rev-vdW-DF2 run on SrPtAl2 (R-3m) finished: calculated E_gap = 0.00 eV
SOGGA11-X run on S4 Te1 Zr1 (P2/m) finished: calculated E_gap = 2.99 eV
HSE run on Hg1 O2 Zn1 (C222) finished: calculated E_gap = 0.29 eV
HSE06+D3(BJ) run on Ge4 S7 Te1 (Pm) finished: calculated E_gap = 0.00 eV
HSE run on Ga1 In1 N2 (P-4m2), pressurized to 20 GPa finished: calculated E_gap = 1.86 eV [experiment: In0.5Ga0.5N (alloy, wurtzite, P63mc): band gap = 1.75 eV (film, 295 K, optical absorption)]
r2SCAN+D4 run on Al1 As1 Ga1 Sb1 (P3m1), under biaxial strain of -2.4% in the (0001) plane finished: calculated E_gap = 0.58 eV
r²SCAN run on In4BP5 (R3m) finished: calculated E_gap = 0.00 eV
r2SCAN+D3(BJ) run on Cs2AgAlCl6 (Fm-3m), on the lattice of Cs2KAlCl6 finished: calculated E_gap = 2.95 eV
GGA-PBEsol run on Bi1 O4 Rb2 Sb1 (C2), under uniaxial strain of +3% in the [100] direction finished: calculated E_gap = 1.95 eV
PBEsol+DMFT run on N5 Ta2 Ti3 (P-6m2), keeping the Ta2W3N5 lattice finished: calculated E_gap = 0.00 eV
HSEsol run on Ge1 Na1 Sb1 (R3m) finished: calculated E_gap = 0.28 eV
r2SCAN+D3(BJ) run on 2H-tin(IV) sulfide (P-3m1), under biaxial strain of +0.8% in the (10-10) plane finished: calculated E_gap = 1.71 eV [experiment: unstrained SnS2 (P-3m1): band gap = 2.17 eV]
GLLB-SC run on Bi4 S3 Te3 (Pmn21), applied [010]–[100] shear of +2.25% finished: calculated E_gap = 1.46 eV [experiment: unstrained Bi2Te1.5S1.5 (alloy, R-3m): band gap = 0.2 eV (ARPES at 10-80 K)]
r²SCAN run on HfSi2 (P6422) finished: calculated E_gap = 0.00 eV [experiment: HfSi2 (Cmcm): band gap = 0 eV (metallic, no gap)]
M06-SX run on K1 P2 Rb1 Zn2 (P-3m1) finished: calculated E_gap = 1.39 eV
BEEF-vdW run on ZrMoSe3Te (P3m1), +1.5% shear strain between [1-100] and [0001] finished: calculated E_gap = 0.00 eV
HSE run on Pd1 Te5 (P2/m), applied [100]–[010] shear of +3.6% finished: calculated E_gap = 0.00 eV
HSE run on Ge1 Si4 Sn1 (Imm2) finished: calculated E_gap = 0.88 eV
HSE run on Al1 La1 O8 Ta2 (Cmmm) finished: calculated E_gap = 4.30 eV
HSE run on As2 V1 Zr1 (P63mc), keeping the ZrTiAs2 lattice finished: calculated E_gap = 0.00 eV
OFR2 run on Cd3 Hg1 Se1 Te3 (Pmm2) finished: calculated E_gap = 0.37 eV
MS2 run on Ni2 Sb1 Zn1 (Fm-3m), keeping the MgNi2Sb lattice finished: calculated E_gap = 0.00 eV
rSCAN run on La2SbTe (R3m) finished: calculated E_gap = 0.00 eV
HISS run on Ag1 Lu1 S1 Se1 (R-3m), under biaxial strain of +1.5% in the (11-20) plane finished: calculated E_gap = 2.62 eV
LDA run on wurtzite GaN (P63mc), +6.75% shear strain between [1-100] and [11-20] finished: calculated E_gap = 1.95 eV [experiment: unstrained GaN (P63mc): band gap = 3.39 eV (300 K)]
GW (G0W0@HSE06) run on Nb1 Rh1 Sn1 (F-43m) finished: calculated E_gap = 1.05 eV
evGW0@PBEsol run on Cs1 In1 O2 (R-3m) finished: calculated E_gap = 3.51 eV
HISS run on P1 Se1 Zr1 (Immm) finished: calculated E_gap = 0.00 eV
PBEsol+DMFT run on Al4 Co1 Pt3 (R3) finished: calculated E_gap = 0.00 eV
HSE run on Ni2 S1 Te1 (P-4m2), keeping the Cu2STe lattice finished: calculated E_gap = 0.00 eV
revM06 run on K2 S1 Se1 (P63mc), under biaxial strain of +3% in the (0001) plane finished: calculated E_gap = 3.91 eV
WC run on Cu3 Mg2 W1 (P4/mmm), keeping the Mg2WRh3 lattice finished: calculated E_gap = 0.00 eV